DFT results

| Compound | Symmetry | System | lab value | Theory | Remark | Result |
|---|---|---|---|---|---|---|
| BiGaSn | Cm, monoclinic | - | - | MS-B86bl | - | N(E) within ~0.4 eV of EF 0.470 states/eV per atom |
| NbRu3 | P63/mmc, hexagonal | (0001) face, film thickness 6.5 Å | - | HSEsol | doubtful: it includes the strain energy of another functional's geometry | specific surface energy 2.69 J/m² |
| K3BP2 | C2/c | (110) surface, 6.2 Å film | - | r²SCAN | - | specific surface energy 0.27 J/m² |
| AgBiCl6Cs | C2, monoclinic | - | - | PBEsol | - | atomic volume 35.0 Å3/atom |
| Co3NiTaZr | R3m, rhombohedral | - | - | BEEF-vdW | doubtful: the average over energy may be far from the value at the Fermi level itself, and can even change the other way | N(E) within ~0.4 eV of EF 1.366 states/eV per atom |
| IrS2O8 | C2/m | Cl substituting for O (site 1 of 3), 1 in 24 | - | r2SCAN+D3(BJ) | - | total magnetization of the cell 2 Bohr magnetons; maximum site-projected spin moment 0.470 Bohr magnetons |
| NbPt9Ga2 | P4/mmm | Si substituting for Ga, 1 in 4 | - | r2SCAN+SOC | - | N(E) within ~0.4 eV of EF 0.369 states/eV per atom |
| Al4CuNi2 | R-3m, rhombohedral | (11-20) face, film thickness 4.1 Å | - | optB88-vdW | - | WF 4.52 eV |
| monoclinic O3Y2 | C2/m, monoclinic | - | a = 13.892, b = 3.494, c = 8.614 Å (synchrotron powder XRD, on the paper's own axes) | r²SCAN | - | a-axis length 13.95 angstrom; unit cell dimension b 3.490 angstrom; lattice parameter c 8.614 angstrom; interaxial angle β in the conventional cell 100.2 deg |
| Co2Fe3Mn | Cmmm, orthorhombic | (010) face, film thickness 17.9 Å | - | PBEsol | - | N(E) within ~0.2 eV of EF 0.971 states/eV per atom; spin polarization ratio near the Fermi energy 27.92 %; maximum site-projected spin moment 2.806 Bohr magnetons |
| AlMoO6Sr2 | Fm-3m, cubic | neutral V(Al) center, 40-atom simulation cell | - | r²SCAN | - | average outward movement of the atoms coordinating the defect site 0.130 angstrom; maximum change in position of a host atom 0.130 angstrom |
| HfSi2Ta2 | P4/mbm, tetragonal | - | - | PBEsol | - | compression modulus 200 GPa |
| Al2LaY | P4/mmm, tetragonal | (110) face, film thickness 5.2 Å | - | HSE06 | - | theoretical bandgap energy 0.00 eV |
| In3Ga2Sn2 | C2/m | (100) surface, 10.2 Å film | - | r²SCAN | - | nearest-neighbor distance averaged over all atoms 2.954 angstrom; height difference between the highest and lowest nuclei in the film 9.103 angstrom; shortest interatomic distance 2.718 angstrom |
| Cd4HgS4Se | Imm2, orthorhombic | - | - | HSE06 | - | theoretical bandgap energy 1.39 eV |
| Co4GaInY4 | C2, monoclinic | - | - | r²SCAN | - | atomic volume 19.2 Å3/atom |
| SeTa2 | P4/nmm, tetragonal | Pb(Ta) center (13-fold site), 1 in every 16 substituted | - | r2SCAN+rVV10 | - | N(E) within ~0.4 eV of EF 0.453 states/eV per atom |
| CoLaSr | Cmcm, orthorhombic | (001) face, film thickness 9.8 Å | - | HSE06 | doubtful: it includes the strain energy of another functional's geometry | specific surface energy 0.48 J/m² |
| NTi3Zn3 | Fd-3m, cubic | Cd(Zn) center (12-fold site), 1 in every 12 substituted | - | HSE06 | - | N(E) within ~0.4 eV of EF 0.491 states/eV per atom |
| Bi4Pt2Rh | - | slab cut parallel to the (001) plane, thickness ≈ 12 Å, indices referred to the ordered cell, Sn substituted for the outermost Bi | - | MGGAC | - | N(E) within ~0.2 eV of EF 0.529 states/eV per atom |
| AlAs2Hf6 | P-62m, hexagonal | - | - | MS-B86bl | - | N(E) within ~0.4 eV of EF 0.372 states/eV per atom |
| Bi2GeSe4 | R-3m, rhombohedral | two-dimensional structure, 2-layer stack | - | LDA | - | cleaving energy 0.26 J/m² |
| Ga6P3As2Sb | Pm | neutral As vacancy (site 2 of 2), 24-atom cell | - | TASK | doubtful | total magnetization of the cell 0.333 Bohr magnetons; maximum site-projected spin moment 0.051 Bohr magnetons |
| FeCoSi | Pnma | (010) surface, 3.7 Å film | - | HSE06 | - | total magnetic moment per atom 1.55 μB per atom |